Computed values

Mn2As [P4/nmm], FM | LDA | calculated energy band gap: 0.00 eV
Sr2ScTaO6 [P4/mmm] | SevenNet-0 (machine-learned potential) | average volume per atom: 13.7 Å³/atom
FeCoMn2B4 [Pm] | PBE | DOS within ~0.2 eV of EF: 0.518 states/eV per atom | spin polarisation in the vicinity of the Fermi level: -44.26 % | largest on-site spin moment: 1.642 μ_B
Li2Ag4PtNi [R-3m] | PW91 | DOS within ~0.2 eV of EF: 0.362 states/eV per atom
1T-HfS2 | PBE+D3(BJ) | lattice parameter along the a axis: 3.606 Å | c-axis lattice parameter: 5.767 Å | mass density: 6.203 g cm⁻³ | mean nearest-neighbour (NN) spacing: 2.541 Å | min. Hf–1NN distance: 2.541 Å | longest Hf bond length in the first coordination shell: 2.541 Å [experimental value: a = 3.63, c = 5.854 Å (1T), density = 6.03 g/cm³]
Sn3S2Se4 [P-3m1] | r²SCAN+D3(BJ) | average volume per atom: 25.2 Å³/atom
Ti4CrAlN2 [P-6m2] | r2SCAN (remark: doubtful: it includes the strain energy of another functional's geometry) | formation enthalpy: -1.08 eV atom⁻¹
Si3CGe2 [P3m1] | LDA | DOS within ~0.2 eV of EF: 0.124 states/eV per atom | Hill-averaged shear modulus GH: 61.50 GPa | Hill-averaged Young's modulus: 153.2 GPa | elastic modulus C11: 164.7 GPa | elastic modulus C12: 58.76 GPa | elastic modulus C13: 52.65 GPa
ordered In0.5Ga0.5Se0.5Te0.5 [R3m], under biaxial strain of -2% in the (0001) plane | LDA | elastic strain energy: 5.915 meV per atom | average of the two in-plane principal stresses (tension taken as positive): -1.693 GPa
Al, starting from cubic close packing | LDA | elastic modulus C44: 32.23 GPa [experimental value: C44 = 28.5 GPa (single crystal, 293 K, ultrasonic)]
Bi2Sb4Se2Te7 [Cm], under biaxial strain of +1.5% in the (100) plane | PET-MAD-S 1.6+D3(BJ) (machine-learned potential) | elastic strain energy: 2.530 meV per atom | average of the two in-plane principal stresses (tension taken as positive): 0.798 GPa
FeCoPtNi [Pmmm] | r2SCAN | net spin moment: 1.53 μB per atom [experimental value: Fe0.25Co0.25Ni0.25Pt0.25 (alloy, Fm-3m): saturation moment per atom = 1.464 μB (magnetization isotherm at 50 K)]
TiSiO4 [P2], under biaxial strain of +2.4% in the (001) plane | PBE (remark: doubtful) | hole effective mass mh* harmonically averaged over directions: 2.019 mₑ
ordered In0.5Al0.5N [P3m1] | LDA | min. optical phonon freq. at Γ (imag. as negative): 144.3 cm^-1
NiAs-type MoN [P63/mmc], +1.5% uniaxial strain along [11-20] | PET-OMat-S (machine-learned potential) | elastic strain energy: 2.788 meV per atom | σ_uniaxial (tensile > 0): 5.784 GPa
ordered Mg0.5Cd0.5Se [P3m1] | LDA | average volume per atom: 26.4 Å³/atom
Ba3HfZr2O9 [Cmmm] | PBE | longest O bond length in the first coordination shell: 2.122 Å
TaNbIr2 [P4/mmm], -0.8% biaxial strain in the (001) plane | r2SCAN | average volume per atom: 15.7 Å³/atom
ordered LiTa0.5Nb0.5O3 [C2] | revPBE | calculated direct band gap: 3.936 eV
Rb3CuO2 [P2_1/c], shear strain of +2.25% between the [100] and [010] directions | PBEsol (remark: doubtful) | hole effective mass mh* harmonically averaged over directions: 9.335 mₑ
ordered Sn0.125Si0.875 [P-43m] | GFN1-xTB (tight binding) | HV (empirical estimate): 5.946 GPa | longitudinal wave speed cL in a polycrystal: 6.950 km/s | S-wave velocity of the polycrystalline material: 3.716 km/s | elastic Debye temperature θD: 434.8 K
ordered AlSe0.625S0.375 [P3m1] | PBE+D3(BJ) | mass density: 3.151 g cm⁻³ | mean nearest-neighbour (NN) spacing: 2.400 Å | lattice parameter along the a axis: 3.660 Å | average nearest-neighbor distance at the 4-coordinate Al site: 2.441 Å
NiSi [Pmmn], under biaxial strain of +3.6% in the (001) plane | r²SCAN+rVV10 | DOS within ~0.2 eV of EF: 0.280 states/eV per atom | average Fermi velocity: 5.774 10⁵ m/s
WZ AlAs | PBE | calculated energy band gap: 1.69 eV [experimental value: AlAs (F-43m): band gap = 2.16 eV (298 K)]